When Li₁₂Au₄SO₁₁ (Amm2) (+0.75% uniaxial strain along [010]) is calculated with PET-MAD-S 1.6 (machine-learned potential), the strain energy is 0.218 meV/atom and the uniaxial stress σ (positive in tension) is 0.800 GPa.

We ran DFT (PBEsol) on HfSi₅N₈ (I4̄) (-0.8% uniaxial strain along [001]) and found that its V/N is 10.4 A^3/atom.

When cotunnite-type BaH₂ is calculated with MACE-MPA-0+D3(BJ) (machine-learned potential), the V/N is 17.6 A^3/atom. When BaH2 (Pnma) is measured, the volume is 18.54 Å³/atom (diffraction).

We ran PET-OMat-S (machine-learned potential) on PdAu₂InSn (P3m1) and found that its elastic constant C11 is 85.99 GPa, its elastic constant C12 is 103.9 GPa, its elastic constant C13 is 50.87 GPa, its elastic constant C33 is 113.3 GPa and its elastic constant C44 is 14.09 GPa.